1. LiMgP (P-62m), (10-10) surface, d_slab = 5.7 Å: RPBE (remark: doubtful: it includes the strain energy of another functional's geometry) surface energy γ 0.85 J/m²
2. CoRh (R-3m), (10-10) surface, d_slab = 4.6 Å: DFT-PBE WF 4.74 eV
3. Pd4Sr2As2SbP (P4mm): DFT-r2SCAN lattice parameter a 4.411 Å, c-axis lattice parameter 10.43 Å, density ρ 7.393 g cm⁻³, average nearest-neighbor distance ⟨d_NN⟩ 2.680 Å, mean interatomic distance between antimony and its 5 nearest neighbouring atoms 2.672 Å
4. CuZrSiP (P4/nmm), (100) surface, d_slab = 3.6 Å: PET-OMat-S (machine-learned potential) surface energy γ 1.51 J/m²
5. dicobalt boride (Co2B) (I4/mcm): DFT-PBE heat of formation -0.25 eV/atom
6. SnCu4P10 (R3m), V_P^{×} (site 4 of 4), simulation box of 30 atoms: DFT-r2SCAN calculated energy gap between occupied and unoccupied states 0.000 eV
7. 1T-nickel ditelluride (P-3m1), (11-20) surface, d_slab = 7.7 Å: DFT-PBE average nearest-neighbor distance ⟨d_NN⟩ 2.503 Å, slab thickness d between the centres of the outermost atoms 6.014 Å, shortest interatomic distance d_min 2.489 Å
8. Al3Ga2Sb5 (R3m), Sb_Ga^{×} (site 1 of 2), 30 atoms per supercell, pure elements as reference: DFT-PBE (remark: doubtful) energy of formation 1.65 eV
9. WAs (P6_3mc), (10-10) surface, d_slab = 5.2 Å: r2SCAN+rVV10 electronic density of states near the Fermi level (within about 0.4 eV) 0.638 states/eV per atom
10. tetragonal BaFe2As2 (I4/mmm): DFT-PBE (remark: doubtful) lattice parameter a 3.968 Å, c-axis lattice parameter 12.64 Å [measured: a = 3.962, c = 13.017 Å (ThCr2Si2 type, 298 K)]
11. ZrSn2S6 (C2/m): MACE-MPA-0+D3(BJ) (machine-learned potential) cell volume per atom 22.2 Å³ per atom
12. NiFeYSi2 (I-4m2), (100) surface, d_slab = 7.7 Å: DFT-PBE (remark: doubtful) WF 4.18 eV
13. Al3PAs2 (P3m1), neutral P vacancy, 24-atom cell: HSE06+D3(BJ) calculated energy gap between occupied and unoccupied states 0.000 eV
14. platinum (Pt): DFT-PBEsol electronic density of states near the Fermi level (within about 0.2 eV) 1.883 states/eV per atom, avg. Fermi velocity v_F 4.090 10⁵ m/s
15. SnPbSSe (R3m), (11-20) surface, d_slab = 8.4 Å: vdW-DF-cx electron affinity (EA) 3.50 eV
16. red mercury(II) iodide, nanosheet, 2L: r2SCAN+D4 calculated minimum direct band gap 1.838 eV [measured: bulk HgI2 (red tetragonal, P42/nmc): band gap = 2.1 eV (300 K)]
17. cesium hexabromoplatinate (Cs2PtBr6), (110) thin film, approximately 8 Å thick, indexed in the ordered unit cell, with I on the outermost Br sites: TPSS electron affinity (EA) 4.67 eV
18. Ti3S5Se, V_Ti^{×} (next to 6 S) in a sheet, simulation box of 27 atoms: DFT-PBEsol (remark: doubtful: the average over energy may be far from the value at the Fermi level itself, and can even change the other way) electronic density of states near the Fermi level (within about 0.4 eV) 0.097 states/eV per atom
19. naquite (iron monosilicide): DFT-PBEsol (remark: doubtful: the gap is so narrow that the bands may be crossed or inverted) calculated bandgap 0.13 eV [measured: band gap = 0.04 eV (approximate, correlated semiconductor, low-temperature gap)]
20. lanthanum yttrium oxide (LaYO3) (C2/m), (001) surface, d_slab = 5.7 Å: DFT-HSE06 electron affinity (EA) 1.22 eV
21. beta-indium monoselenide, nanosheet, 1 ML: r2SCANh+D4 calculated minimum direct band gap 2.681 eV [measured: bulk InSe (P63/mmc): band gap = 1.34 eV (12 K, photoluminescence)]
22. B2 InY: DFT-r2SCAN lattice parameter a 3.754 Å, density ρ 6.394 g cm⁻³, average nearest-neighbor distance ⟨d_NN⟩ 3.251 Å, mean interatomic distance between indium and its 8 nearest neighbouring atoms 3.251 Å [measured: a = 3.81 Å (diffraction)]
23. B20 SnRh, (001) surface, d_slab = 5.1 Å: DFT-PBEsol WF 4.45 eV
24. Heusler SnMnNi2 (Fm-3m), (110) surface, d_slab = 8.4 Å: DFT-r2SCAN calculated bandgap 0.00 eV
25. InAl2As3 (Cmc2_1): DFT-PBEsol E_mix (ref. InAs and AlAs, both P3m1) -1.038 meV/atom
26. SnPb4MgSe6 (P2/m): DFT-PBE density ρ 7.098 g cm⁻³, average nearest-neighbor distance ⟨d_NN⟩ 2.971 Å, lattice parameter a 7.451 Å, unit-cell parameter b 4.295 Å, c-axis lattice parameter 10.57 Å, cell angle beta (conventional cell) 90.13 deg
27. SnGe2Si3N8 (Pm), V_Si^{×} (site 1 of 3), 28 atoms per supercell, pure elements as reference: DFT-PBE energy of formation 6.83 eV
28. AlGaAsSb (Pmm2), Te_Sb, in-plane biaxial strain of -3%, (001)-oriented ({001} in the tetragonal setting), 1 of 8 sites doped: SevenNet-l3i5 (machine-learned potential) substitution energy E_sub -0.36 eV
29. Tl4C2TeSe (R3m): AM05 (remark: doubtful: it includes the strain energy of another functional's geometry) heat of formation 0.86 eV/atom
30. NiFe3P2 (Pmn2_1), (100) surface, d_slab = 5.3 Å: WC electronic density of states near the Fermi level (within about 0.2 eV) 0.928 states/eV per atom, spin polarisation near the Fermi level -28.09 %, highest spin magnetic moment among all atomic sites 2.308 μ_B
31. GaInAsSb (P3m1): DFT-PBEsol lattice parameter a 4.298 Å, c-axis lattice parameter 7.085 Å, density ρ 5.585 g cm⁻³, average nearest-neighbor distance ⟨d_NN⟩ 2.552 Å, shortest interatomic distance d_min 2.465 Å
32. Ge2N2O (Cmc2_1), (010) surface, d_slab = 11.7 Å: DFT-PBE electron affinity (EA) 4.88 eV